Calculated properties

crystal	symmetry	experimental value	functional	remark	net magnetic moment μ [μ_B/atom]
vacancy-ordered double perovskite Cs2SnCl6	Fm-3m	-	r²SCAN	-	0.00
tetragonal RaB3O5Cl	P-42_1m	-	r²SCAN	-	0.00
rhombohedral KBC7	R-3m	-	r²SCAN	-	0.00
monoclinic (H3O)Cl·H2O	Cm	-	r²SCAN+rVV10	-	0.00
tetragonal TiCu2Cs2Se4	P4_2/mcm	-	HSEsol	-	0.00
cubic EuSr2SbO6	Fm-3m	-	r²SCAN	the magnetic order is undecided	0.60
rhombohedral PbO3H3	R3	-	r²SCAN	-	0.00
orthorhombic CdGdCsTe3	Cmcm	-	PBE	-	0.00
tellurantimony (antimony(III) telluride)	-	-	vdW-DF3-opt2	-	0.00
hexagonal Zn3GdP3	P6_3/mmc	-	r²SCAN+rVV10	the magnetic order is undecided	0.00
Cd3AsCl3	Pnma	-	r²SCAN+rVV10	-	0.00
tetragonal Au2Mg3Li	P4mm	-	r²SCAN	-	0.00
tetragonal Rh2BaB2	I4/mmm	-	r²SCAN	-	0.00
ScTiSi	P4/nmm	-	PBE	-	0.00
monoclinic HfCuKSe3	P2_1/m	-	r²SCAN	-	0.00
monoclinic VLiO2	C2/m	-	r²SCAN+U	-	0.00
tetragonal Ga2Ni9Re	P4/mmm	-	r²SCAN	the magnetic order is undecided	0.06
hexagonal NbBe2N3	P6_1	-	r²SCAN	-	0.00
monoclinic AuSbCl7	C2	-	r²SCAN+D4	-	0.00
tetragonal magnesium antimonide	P-4m2	-	BEEF-vdW	-	0.00
orthorhombic Sn4In2NiSc2	Cmmm	-	r²SCAN	-	0.00
L10 iron palladium	-	FePd (alloy, Fm-3m): saturation moment per atom = 1.685 μB (magnetic induction)	PBE	-	1.65
LiPF6	R3	-	r²SCAN	-	0.00
rhombohedral RbGeF3	R3m	-	PBE	-	0.00
Cd3MnTe2Se2	C2	-	r²SCAN	-	0.00
rhombohedral NdSiTe3	R-3	-	PBE	4f moments left out	0.00
tetragonal CuScSi	P4/nmm	-	PBE	-	0.00
FePBr8	F-43m	-	PBE	-	0.00
trigonal TeSe2	P-3m1	-	vdW-DF-cx	-	0.00
Bi2Pb3Ge3O12 apatite	-	-	r²SCAN	-	0.00
RbLi3O2	C2/m	-	r²SCAN	-	0.00
tetragonal Ta5O7	I-4m2	-	r²SCAN	-	0.00